{"compound": "BiDy3O4Cl4", "space_group": "Amm2", "method": "HSE06", "remark": "4f levels left out", "computed least direct gap [eV]": 5.45}
{"compound": "SnMg2GeP4", "space_group": "I-4", "method": "HSE06", "computed least direct gap [eV]": 2.27, "computed band gap with spin-orbit coupling [eV]": 2.26}
{"compound": "Ti7MgLa10O30", "space_group": "P3", "method": "HSE06", "computed least direct gap [eV]": 4.12, "density [g/cm³]": 6.28, "energy above competing phases [meV/atom]": 31}
{"compound": "trirutile-type MgBi2O6", "experiment": "optical gap 1.61 eV (diffuse reflectance)", "method": "HSE06", "computed least direct gap [eV]": 1.21, "density [g/cm³]": 7.91}
{"compound": "BaC4O4", "space_group": "I4/mcm", "method": "HSEsol", "computed least direct gap [eV]": 4.25, "density [g/cm³]": 3.38, "energy above competing phases [meV/atom]": 324}
{"compound": "Nb2SrO6", "space_group": "C2221", "experiment": "Nb2SrO6 (P21/c): band gap 4.18 eV (powder, UV-vis diffuse reflectance absorption edge)", "method": "HSE06", "computed least direct gap [eV]": 4.51, "computed band gap with spin-orbit coupling [eV]": 4.43}
{"compound": "Nb3TiO6", "space_group": "R-3", "method": "r2SCAN+U", "computed least direct gap [eV]": 0.94}
{"compound": "Ba4ZrO6", "space_group": "R-3c", "method": "r2SCAN0", "computed least direct gap [eV]": 5.52, "density [g/cm³]": 6.12, "energy above competing phases [meV/atom]": 57}
{"compound": "double perovskite TaInCa2O6", "method": "HSE06", "computed least direct gap [eV]": 5.90, "density [g/cm³]": 6.28, "energy above competing phases [meV/atom]": -8}
{"compound": "Cu2SiTe3", "space_group": "Cmc21", "method": "HSE06", "computed least direct gap [eV]": 1.36}
{"compound": "ZnCd4O5", "space_group": "Cmc21", "experiment": "Cd0.8Zn0.2O (alloy, Fm-3m): optical gap 2.52 eV (film, Optical gap)", "method": "HSE06", "computed least direct gap [eV]": 1.29, "density [g/cm³]": 6.47, "energy above competing phases [meV/atom]": 18}
{"compound": "zinc-blende ZnPo", "method": "r2SCAN", "computed least direct gap [eV]": 0.14}
{"compound": "Lu2MoO6", "space_group": "C2/c", "method": "HSEsol", "computed least direct gap [eV]": 3.34, "computed band gap with spin-orbit coupling [eV]": 3.32, "density [g/cm³]": 8.40, "energy above competing phases [meV/atom]": -25}
{"compound": "AlScCO", "space_group": "R-3m", "method": "HSE06", "computed least direct gap [eV]": 2.42}
{"compound": "K4ZnBi2", "space_group": "C2221", "method": "HSE06", "computed least direct gap [eV]": 0.91}
{"compound": "Tb2SeS2", "space_group": "Pnma", "method": "HSEsol", "remark": "4f levels left out", "computed least direct gap [eV]": 1.02}
{"compound": "PbCa2O4", "space_group": "Pbam", "method": "HSE06", "computed least direct gap [eV]": 3.02}
{"compound": "BiInTe", "space_group": "Pnma", "method": "HSE06", "computed least direct gap [eV]": 1.07, "density [g/cm³]": 6.94, "energy above competing phases [meV/atom]": -3}
{"compound": "Nb3ScO9", "space_group": "P21/m", "method": "HSE06", "computed least direct gap [eV]": 4.93, "density [g/cm³]": 4.58, "energy above competing phases [meV/atom]": 103}
{"compound": "Sn2ZnBeAs4", "space_group": "I-42m", "method": "HSE06", "computed least direct gap [eV]": 0.94, "density [g/cm³]": 5.35, "energy above competing phases [meV/atom]": 4}
{"compound": "DyCsS2", "space_group": "P63/mmc", "method": "r2SCAN", "remark": "4f levels left out", "computed least direct gap [eV]": 3.17}
{"compound": "MgAs2O6", "space_group": "P-31m", "method": "HSE06", "computed least direct gap [eV]": 5.61, "density [g/cm³]": 5.02, "energy above competing phases [meV/atom]": -38}
{"compound": "calcium ferrite-type Sc2SrO4", "method": "HSE06", "computed least direct gap [eV]": 5.15}
{"compound": "Al2GaInO6", "space_group": "C2/c", "method": "HSE06", "computed least direct gap [eV]": 3.54, "computed band gap with spin-orbit coupling [eV]": 3.54}
{"compound": "scheelite-type MoSrO4", "space_group": "I41/a", "method": "HSE06", "computed least direct gap [eV]": 5.24, "computed band gap with spin-orbit coupling [eV]": 5.23}
{"compound": "MgB2C2", "space_group": "Pnnm", "method": "HSE06", "computed least direct gap [eV]": 2.59, "density [g/cm³]": 2.53, "energy above competing phases [meV/atom]": 7}
{"compound": "NiTeO4", "space_group": "P2/c", "method": "HSE06", "computed least direct gap [eV]": 2.69}
{"compound": "AlZn2CuSe4", "space_group": "I-42m", "method": "HSE06", "computed least direct gap [eV]": 2.24, "computed band gap with spin-orbit coupling [eV]": 2.18}
{"compound": "ReAg2Cl6", "space_group": "R-3", "method": "HSE06", "computed least direct gap [eV]": 2.68, "computed band gap with spin-orbit coupling [eV]": 2.39}
{"compound": "podlesnoite (BaCa2C2O6F2)", "experiment": "density 3.6 g/cm³ (podlesnoite, calculated from X-ray cell)", "method": "HSE06", "computed least direct gap [eV]": 6.91, "density [g/cm³]": 3.57, "energy above competing phases [meV/atom]": 6}
{"compound": "CaTiO3", "space_group": "R-3", "experiment": "CaTiO3 (orthorhombic perovskite, Pnma): smallest direct gap 3.5 eV (Gamma-Gamma, approximate); CaTiO3 (perovskite, Pnma): density 3.98 g/cm³", "method": "HSE06", "computed least direct gap [eV]": 5.47, "density [g/cm³]": 3.74, "energy above competing phases [meV/atom]": 34}
{"compound": "UCrO4", "space_group": "Pbcn", "method": "HSE06", "computed least direct gap [eV]": 3.28, "computed band gap with spin-orbit coupling [eV]": 3.01}